Simulation summary

[PET-MAD-S 1.6 (machine-learned potential)] Ge3Sn3P2N6 in P-6: elastic tensor component C44 = 31.99 GPa, maximum zone-centre vibrational frequency of the computational cell = 812.2 cm^-1
[MACE-MPA-0+D3(BJ) (machine-learned potential)] trigonal ordered In0.5Ga0.5Se in P-3m1: elastic tensor component C44 = 11.00 GPa, VRH Poisson's ratio = 0.269
[PET-OMat-S (machine-learned potential)] rhombohedral ordered In0.4Al0.6As in R3m: elastic tensor component C44 = 28.88 GPa, VRH Poisson's ratio = 0.262, estimated Vickers hardness (empirical correlation) = 4.938 GPa
[PET-MAD-S 1.6 (machine-learned potential)] trigonal Al2Ga2Sb3As in P3m1: elastic tensor component C44 = 26.65 GPa, maximum zone-centre vibrational frequency of the computational cell = 339.4 cm^-1
[PET-MAD-S 1.6 (machine-learned potential)] hexagonal Cu2Zn3Ca in P6/mmm: elastic tensor component C44 = 47.27 GPa, maximum zone-centre vibrational frequency of the computational cell = 238.7 cm^-1, enthalpy of mixing ΔH_mix from the P6/mmm end members CaZn5 and CaCu5 = -47.34 meV per atom, VRH Poisson's ratio = 0.289, longitudinal sound velocity vl (polycrystalline) = 4.472 km/s, transverse acoustic velocity vT in polycrystalline form = 2.435 km/s
[PET-OMat-S (machine-learned potential)] trigonal CuAgCo in P3m1 (remark: not the ground state): elastic tensor component C44 = 36.63 GPa, VRH Poisson's ratio = 0.345
[PET-OMat-S (machine-learned potential)] rhombohedral AgRbC2N2 in R-3: elastic tensor component C44 = 2.98 GPa, maximum zone-centre vibrational frequency of the computational cell = 2181 cm^-1
[DFT-PBE] trigonal Pb3S2Se in P-3m1: elastic tensor component C44 = 42.15 GPa, VRH Poisson's ratio = 0.259, longitudinal sound velocity vl (polycrystalline) = 3.443 km/s, transverse acoustic velocity vT in polycrystalline form = 1.963 km/s, elastic Debye temperature θD = 214.1 K
[PET-MAD-S 1.6+D3(BJ) (machine-learned potential)] SiV2MoO10 in P-4: elastic tensor component C44 = 32.65 GPa
[MACE-MPA-0 (machine-learned potential)] Mg3SeO6 in R-3: elastic tensor component C44 = 75.62 GPa, maximum zone-centre vibrational frequency of the computational cell = 688.1 cm^-1, VRH Poisson's ratio = 0.263, longitudinal sound velocity vl (polycrystalline) = 7.760 km/s, transverse acoustic velocity vT in polycrystalline form = 4.402 km/s, elastic Debye temperature θD = 662.8 K
[PET-OMat-S (machine-learned potential)] tetragonal Ti2RbCP in P4mm: elastic tensor component C44 = 4.62 GPa, VRH Poisson's ratio = 0.347
[PET-MAD-S 1.6+D3(BJ) (machine-learned potential)] trigonal Zn2PBr in P3m1: elastic tensor component C44 = 7.66 GPa, VRH Poisson's ratio = 0.304
[MACE-MPA-0 (machine-learned potential)] trigonal CdInSrSb2 in P3m1: elastic tensor component C44 = 18.00 GPa, VRH Poisson's ratio = 0.346
[PET-OMat-S (machine-learned potential)] tetragonal NbTi3N4 in I4/mmm: elastic tensor component C44 = 120.4 GPa
[PET-MAD-S 1.6 (machine-learned potential)] TiCuAl2 in P4/mmm: elastic tensor component C44 = 113.1 GPa, VRH Poisson's ratio = 0.256, longitudinal sound velocity vl (polycrystalline) = 6.636 km/s, transverse acoustic velocity vT in polycrystalline form = 3.801 km/s, elastic Debye temperature θD = 517.0 K
[DFT (LDA)] rhombohedral GeIn2Te4 in R-3m: elastic tensor component C44 = 11.50 GPa, VRH Poisson's ratio = 0.317
[MACE-MPA-0 (machine-learned potential)] Y2ScAlO6 in P-6m2: elastic tensor component C44 = 95.81 GPa, VRH Poisson's ratio = 0.309, longitudinal sound velocity vl (polycrystalline) = 7.323 km/s, transverse acoustic velocity vT in polycrystalline form = 3.852 km/s, elastic Debye temperature θD = 545.6 K
[GFN1-xTB (tight binding)] trigonal AlGaInAs3 in P3m1: elastic tensor component C44 = 12.52 GPa, VRH Poisson's ratio = 0.368, estimated Vickers hardness (empirical correlation) = 2.649 GPa
[DFT-PBEsol] rhombohedral GaInO3 in R3c: elastic tensor component C44 = 66.13 GPa, VRH Poisson's ratio = 0.312, longitudinal sound velocity vl (polycrystalline) = 6.288 km/s, transverse acoustic velocity vT in polycrystalline form = 3.285 km/s, elastic Debye temperature θD = 491.6 K
[PET-OMAD-S (machine-learned potential)] tetragonal Zr2ScC3 in I4/mmm: elastic tensor component C44 = 96.30 GPa
[MACE-MPA-0 (machine-learned potential)] hexagonal VTaN2 in P-6m2: elastic tensor component C44 = 57.01 GPa, VRH Poisson's ratio = 0.320, longitudinal sound velocity vl (polycrystalline) = 6.038 km/s, transverse acoustic velocity vT in polycrystalline form = 3.109 km/s, elastic Debye temperature θD = 482.1 K
[PET-MAD-S 1.6 (machine-learned potential)] tetragonal ordered Ta0.75Nb0.25C in P4/mmm: elastic tensor component C44 = 84.53 GPa
[PET-OMAD-S (machine-learned potential)] rhombohedral AlGaInScSe6 in R3: elastic tensor component C44 = 19.81 GPa, maximum zone-centre vibrational frequency of the computational cell = 280.9 cm^-1, enthalpy of mixing ΔH_mix from the R3 end members In2GaAlSe6 and Sc2GaAlSe6 = 2.581 meV per atom, VRH Poisson's ratio = 0.351, longitudinal sound velocity vl (polycrystalline) = 4.339 km/s, transverse acoustic velocity vT in polycrystalline form = 2.078 km/s
[PET-OMAD-S (machine-learned potential)] rhombohedral ordered Hg0.8Zn0.2Se in R3m: elastic tensor component C44 = 13.48 GPa, VRH Poisson's ratio = 0.366, longitudinal sound velocity vl (polycrystalline) = 3.074 km/s, transverse acoustic velocity vT in polycrystalline form = 1.412 km/s, elastic Debye temperature θD = 157.0 K
[DFT (LDA)] ScBi2AlO6 in R3: elastic tensor component C44 = 67.47 GPa, VRH Poisson's ratio = 0.288, longitudinal sound velocity vl (polycrystalline) = 5.300 km/s, transverse acoustic velocity vT in polycrystalline form = 2.894 km/s, elastic Debye temperature θD = 420.9 K
[DFT (r2SCAN)] In3P2As in I-4m2: elastic tensor component C44 = 43.01 GPa, VRH Poisson's ratio = 0.285, longitudinal sound velocity vl (polycrystalline) = 4.645 km/s, transverse acoustic velocity vT in polycrystalline form = 2.545 km/s, elastic Debye temperature θD = 282.9 K
[SevenNet-0 (machine-learned potential)] tetragonal Cu2NiCo in I-4m2: elastic tensor component C44 = 62.73 GPa, VRH Poisson's ratio = 0.375, longitudinal sound velocity vl (polycrystalline) = 5.052 km/s, transverse acoustic velocity vT in polycrystalline form = 2.259 km/s, elastic Debye temperature θD = 337.3 K
[MACE-MPA-0 (machine-learned potential)] rhombohedral Ga2InAlO6 in R3: elastic tensor component C44 = 73.66 GPa, maximum zone-centre vibrational frequency of the computational cell = 650.1 cm^-1, enthalpy of mixing ΔH_mix from the R3 end members AlGa3O6 and AlIn3O6 = 11.63 meV per atom, VRH Poisson's ratio = 0.300, longitudinal sound velocity vl (polycrystalline) = 7.002 km/s, transverse acoustic velocity vT in polycrystalline form = 3.745 km/s
[PET-MAD-S 1.6 (machine-learned potential)] rhombohedral Ti2Zr2HfN5 in R-3m: elastic tensor component C44 = 178.7 GPa
[SevenNet-l3i5 (machine-learned potential)] hexagonal Pt2Zn3La in P6/mmm: elastic tensor component C44 = 40.18 GPa, maximum zone-centre vibrational frequency of the computational cell = 210.9 cm^-1, enthalpy of mixing ΔH_mix from the P6/mmm end members LaZn5 and LaPt5 = -245.0 meV per atom, VRH Poisson's ratio = 0.365, longitudinal sound velocity vl (polycrystalline) = 3.953 km/s, transverse acoustic velocity vT in polycrystalline form = 1.823 km/s
[DFT-PBE] rhombohedral Sn3Mg4SiN8 in R3m (remark: doubtful): elastic tensor component C44 = 47.56 GPa, VRH Poisson's ratio = 0.292, longitudinal sound velocity vl (polycrystalline) = 6.588 km/s, transverse acoustic velocity vT in polycrystalline form = 3.571 km/s, elastic Debye temperature θD = 497.3 K
[DFT (r2SCAN)] hexagonal diamond elemental silicon: elastic tensor component C44 = 54.17 GPa, VRH Poisson's ratio = 0.215, longitudinal sound velocity vl (polycrystalline) = 9.021 km/s, transverse acoustic velocity vT in polycrystalline form = 5.434 km/s, elastic Debye temperature θD = 657.9 K; vs observed: Si (Fd-3m): Poisson's ratio = 0.28 (298 K), longitudinal speed of sound = 8.4 km/s (298 K), transverse speed of sound = 5.34 km/s, Debye temperature = 645 K (compiled low-temperature limit)